Simulation summary

Compound  Space group  Case  Theory  Remark  Result  experimental value
rhodochrosite (MnCO3)  R-3c  neutral C vacancy, 40-atom cell  LDA+U  -  calculated largest eigenvalue gap in the neighborhood of the Fermi level 1.568 eV; calculated E$_{gap}$ (HOMO-LUMO) 0.000 eV  -
tetragonal Cs$_{2}$CdF$_{4}$ (001)  I4/mmm, no. 139  7.4 Å thick  vdW-DF-cx  -  conduction band minimum below the vacuum level 1.85 eV  -
LiAgCl2  P4/mmm  (110) surface, 13.3 Å film  DFT-PBE  doubtful: it includes the strain energy of another functional's geometry  surface energy σ 0.03 J/m2  -
fcc Ir (001)  Fm$\bar{3}$m, no. 225  9.6 Å thick  DFT-PBEsol  -  DOS within ~0.2 eV of E$_{F}$ 1.007 states/eV per atom  -
rhombohedral LaY (10$\bar{1}$0)  R$\bar{3}$m, no. 166  7.4 Å thick  LDA (VWN)  -  DOS within ~0.2 eV of E$_{F}$ 1.981 states/eV per atom  -
monoclinic Zr$_{4}$CN$_{3}$  P2/m, no. 10  -  DFT-PBEsol  -  DOS within ~0.4 eV of E$_{F}$ 0.278 states/eV per atom  -
cubic PdTe$_{2}$ (001)  Pa$\bar{3}$, no. 205  6.6 Å thick  DFT-PBE  -  average nearest-neighbor distance 2.718 Å; film thickness (nucleus to nucleus) 5.173 Å; shortest interatomic distance 2.716 Å  -
CoCrS$_{2}$Br$_{2}$  -  free-standing 2D crystal  DFT-PBEsol  doubtful  vacuum work function 5.50 eV  -
tetragonal ScHfRu$_{2}$  P4/mmm, no. 123  -  DFT-PBE  -  DOS within ~0.2 eV of E$_{F}$ 0.461 states/eV per atom; mean Fermi speed 6.014 10⁵ m/s; G$_{VRH}$ 80.89 GPa; polycrystalline Young's modulus (Hill) 209.2 GPa; elastic stiffness constant C$_{11}$ 321.5 GPa; elastic stiffness constant C$_{12}$ 97.12 GPa  -
rhombohedral ordered PbS$_{0.5}$Se$_{0.5}$ (11$\bar{2}$0)  R$\bar{3}$m, no. 166  6.4 Å thick  hybrid DFT (HSE06)  doubtful: the step to a band edge, which was taken from another method's bands, may not hold here  vacuum work function 4.44 eV  -
rhombohedral MgPb$_{3}$Se$_{4}$  R$\bar{3}$m, no. 166  neutral native Pb interstitial ($\mathrm{Pb_{i}}$), 32 atoms/cell  PBE0  -  calculated largest eigenvalue gap in the neighborhood of the Fermi level 1.022 eV; calculated E$_{gap}$ (HOMO-LUMO) 1.022 eV  -
KInTe2  I4/mcm  -  PET-MAD-S 1.6 (machine-learned potential)  -  volume per atom 35.0 Å^3/atom  volume = 33.78 Å³/atom (296 K, diffraction)